{"formula": "lanthanum manganese platinum arsenide La2MnPt3As4", "sg": "#115", "case": "V_As^× defect (site 2 of 3), 30-atom cell", "xc": "hybrid DFT (HSE06)", "remark": "not the ground state", "density of electronic states g(E) within roughly 0.4 eV on either side of the Fermi level [states/eV per atom]": 0.232, "electron spin polarization in an energy window around EF [%]": 11.65, "M_tot per cell [Bohr magnetons]": 13.48, "largest local magnetic moment (spin contribution) [Bohr magnetons]": 4.237}
{"formula": "TiTa3C3Si", "sg": "#8", "case": "H_i^× defect, 24-atom cell", "xc": "DFT-PBEsol", "density of electronic states g(E) within roughly 0.4 eV on either side of the Fermi level [states/eV per atom]": 0.327}
{"formula": "rubidium chromium hydride Rb3CrH6", "sg": "#225", "case": "(110) facet, 12.3 Å film", "xc": "HISS", "net magnetization [μB per atom]": 0.30}
{"formula": "Y5ScCu4 intermetallic", "sg": "#123", "case": "(110) facet, 4.8 Å film", "xc": "hybrid DFT (HSE06)", "E_vac − EF [eV]": 2.99}
{"formula": "beta-MnNi", "case": "Pb_Ni defect, 1 in 16", "xc": "DFT-PBEsol", "density of electronic states g(E) within roughly 0.4 eV on either side of the Fermi level [states/eV per atom]": 0.831, "electron spin polarization in an energy window around EF [%]": -44.12, "largest local magnetic moment (spin contribution) [Bohr magnetons]": 3.421}
{"formula": "VPd2Cu intermetallic", "sg": "#123", "xc": "SevenNet-0 (machine-learned potential)", "mean atomic volume [A^3/atom]": 14.0}
{"formula": "Sc2GaAl2N5", "sg": "R3m", "case": "neutral Al vacancy (site 1 of 2), 40-atom cell, from the pure elements", "xc": "PET-OMat-S (machine-learned potential)", "defect formation enthalpy ΔHf [eV]": 7.25}
{"formula": "(100) rutile vanadium(IV) oxide surface", "case": "11.3 Å film", "xc": "DFT-PBEsol", "E_surf [J m⁻²]": 0.70}
{"formula": "15R-zinc(II) sulfide", "case": "Au_Zn defect (site 4 of 5), 1 in 15", "xc": "PET-OMAD-S (machine-learned potential)", "ΔE_sub [eV]": 2.53}
{"formula": "AsSeCl", "case": "V_Cl^× defect in a sheet, 36-atom cell", "xc": "DFT (r2SCAN)", "largest local magnetic moment (spin contribution) [Bohr magnetons]": 0.070}
{"formula": "(100) CdAg2GeS4 surface", "sg": "#121", "case": "8.4 Å film", "expt.": "bulk CdAg2GeS4 (Pna21): band gap = 2.32 eV (UV/vis/NIR diffuse reflectance)", "xc": "DFT-PBEsol", "calculated lowest direct band-gap energy E_dir [eV]": 0.865}
{"formula": "SnMgC2O6", "sg": "#148", "case": "V_Sn^× defect, 40-atom cell, from the pure elements", "xc": "MACE-MPA-0 (machine-learned potential)", "defect formation enthalpy ΔHf [eV]": 2.07}
{"formula": "(100) Ga3P2As surface", "sg": "#12", "case": "11.8 Å film", "xc": "hybrid DFT (HSE06)", "calculated bandgap energy [eV]": 1.23}
{"formula": "Sc3RuAg2 intermetallic", "sg": "#123", "xc": "r2SCAN+rVV10", "density of electronic states g(E) within roughly 0.4 eV on either side of the Fermi level [states/eV per atom]": 0.635}
{"formula": "Ni3AgCu2Sn2", "sg": "P-4m2", "case": "Pt substituting for Ag, 1 in 4", "xc": "r2SCAN+SOC", "density of electronic states g(E) within roughly 0.4 eV on either side of the Fermi level [states/eV per atom]": 0.487}
{"formula": "(100) Al2CuAsSe2 surface", "sg": "#119", "case": "3.9 Å film", "xc": "DFT (r2SCAN)", "E_vac − E_VBM [eV]": 4.90}